DD-RSH-CAM with spin-orbit coupling gives phenacite-type zinc orthogermanate (using the r²SCAN-relaxed structure) a calculated least direct gap of 6.22 eV. As measured, it has a band gap of 4.68 eV. G0W0 from HSE06 gives Ba3P3O10Cl [Pca2_1] (using the r²SCAN-relaxed structure) a calculated least direct gap of 8.86 eV. HSE06 gives iridium sesquisulfide [Pbcn] a calculated least direct gap of 1.86 eV. revTPSS gives chalcopyrite FeAgSe2 a calculated least direct gap of 0.63 eV. mTASK gives orthorhombic lithium selenogallate (using the r²SCAN-relaxed structure) a calculated least direct gap of 3.87 eV. In experiments on LiGaSe2 (Pna21), the band gap is 3.3 eV (powder, diffuse reflectance). evGW0 gives Na2Zn3Se4O12 [C2/c] (using the r²SCAN-relaxed structure) a calculated least direct gap of 6.79 eV. r2SCANh predicts that monazite neodymium orthophosphate (remark: 4f levels left out) has a calculated least direct gap of 7.34 eV. r2SCANh predicts that epsilon-tellurium(IV) iodide has a calculated least direct gap of 2.57 eV. r2SCAN0 gives fluorite-type mercury(II) fluoride a calculated least direct gap of 4.04 eV. r2SCANh predicts that NaB15 [Imma] has a calculated least direct gap of 0.41 eV. G0W0 from r2SCAN gives RbBa2P5O15 [Pc] (on the r2SCAN structure) a calculated least direct gap of 8.81 eV. HSE06 predicts that CaZn2N2 [P-3m1] (on the r2SCAN structure) has a calculated least direct gap of 1.89 eV. In experiments on it, the band gap is 1.9 eV (crystalline CaZn2N2, powder, 300 K, optical absorption). HSE06+D3 predicts that caustic potash [P2_1/c] has a calculated least direct gap of 5.84 eV. LC-ωPBE gives monoclinic samarium(III) oxide (using the r²SCAN-relaxed structure) (remark: 4f levels left out) a calculated least direct gap of 10.87 eV. As measured, Sm2O3 (B-form, C2/m) has an optical gap of 5.04 eV (film, 298 K, UV absorption edge). HSE06 gives iridium(IV) selenide [Pnma] a calculated least direct gap of 1.16 eV. LDA gives PbBi2S4 [Pnma] a calculated least direct gap of 0.98 eV.